Calculated properties

According to r²SCAN, NaTaS₃ [C2/m] (at a pressure of 2 GPa) has a volume per atom of 21.3 Å³ per atom.

At the GGA-PBE level, Al2AsSb [R3m] shows a directionally averaged hole effective mass (harmonic mean) of 0.177 m_e, an isotropic shear modulus μ (Hill approximation) of 33.07 GPa, an E_Hill of 82.93 GPa, an elastic constant C11 of 104.7 GPa and an elastic constant C12 of 33.30 GPa.

At the revPBE level, PdFe₅ [P6̄m2] shows an average DOS within approximately ±0.2 eV of the Fermi level of 1.211 states/eV per atom, a spin polarization P close to the Fermi level of -61.42 % and a highest spin moment of any atom of 2.694 μ_B.

At the PET-OMat-S (machine-learned potential) level, zinc-blende CdS [F-43m] shows an isotropic shear modulus μ (Hill approximation) of 18.35 GPa, an E_Hill of 49.39 GPa, an elastic constant C11 of 67.62 GPa, an elastic constant C12 of 46.48 GPa, an elastic constant C44 of 26.53 GPa and a Poisson's ratio (Voigt–Reuss–Hill average) of 0.346. Experiment gives CdS (P63mc) a shear modulus of 15 GPa and a Young's modulus of 42 GPa. Experiment gives CdS (hexagonal, P63mc) a Poisson's ratio of 0.38 (polycrystal, 293 K).

According to SevenNet-0 (machine-learned potential), TaNb3O8 [Pmmm] has a softest optical mode frequency at q = 0 (negative if unstable) of 51.89 cm-1.

At the r²SCAN level, ordered Co₂Si₀.₇₅Ge₀.₂₅ [Pm] (non-spin-polarized) shows an average DOS within approximately ±0.4 eV of the Fermi level of 0.946 states/eV per atom.

At the PET-MAD-S 1.6+D3(BJ) (machine-learned potential) level, In2AlGaSSe3 [P3m1] (-1.6% uniaxial strain along [1-100]) shows an elastic strain energy of 1.561 meV atom⁻¹ and a uniaxial stress (+ tensile, − compressive) of -1.205 GPa.

According to PET-OMat-S (machine-learned potential), MnS [R3̄m] (biaxially strained by -0.75% in the (0001) plane) has a volume per atom of 15.2 Å³ per atom. In experiments on unstrained MnS (F-43m), the volume is 21.95 Å³/atom (diffraction).

At the GW (G0W0 from PBEsol) level, B3 AlAs (+1.6% (110) biaxial strain, out-of-plane dimension fixed) shows a calculated bandgap of 1.92 eV. Measurements on unstrained AlAs (F-43m) find a band gap of 2.16 eV.

At the GGA-PBEsol level, Ti2SiGe [C2/m] (+1.8% shear strain between [001] and [010]) shows an average DOS within approximately ±0.2 eV of the Fermi level of 0.585 states/eV per atom, a mean Fermi velocity ⟨vF⟩ of 3.689 10⁵ m/s, an elastic strain energy of 0.654 meV atom⁻¹ and a σ_shear of 0.846 GPa.

According to GW (G0W0 from PBE), GeS₂ [P4₂/nmc] has a calculated bandgap of 2.17 eV. When GeS2 (amorphous) is measured, the optical gap is 3.07 eV (298 K, Tauc gap).

According to MACE-MPA-0 (machine-learned potential), K₂ReCl₃Br₃ [R3m] (applied [0001]–[11̄00] shear of +3%) has an elastic strain energy of -2.436 meV atom⁻¹ and a σ_shear of 0.217 GPa.

According to GGA-PBEsol, Ba₂PCl [R3̄m] (-0.8% strain applied along the [112̄0] axis) (remark: doubtful) has a one-third of the trace of the high-frequency dielectric tensor of 5.923 and a direction-averaged n(0) of 2.434.

According to GGA-PBEsol, RuPd₂Co₃Si₃ [Amm2] has a total magnetic moment per atom of 0.23 Bohr magnetons per atom.

According to HSE, ordered Mg₀.₇₅Zn₀.₂₅O [P4/mmm] (at a pressure of 2.5 GPa) has a calculated direct band gap of 5.450 eV.

At the r²SCAN level, Ba3TaTi2O9 [P4/mmm] (+2.25% shear strain between [100] and [001]) shows a mean nearest-neighbor separation of 2.149 Å, a shortest center-to-vertex distance in the Ba coordination polyhedron of 2.739 Å and a maximum first-shell bond length around barium of 2.998 Å.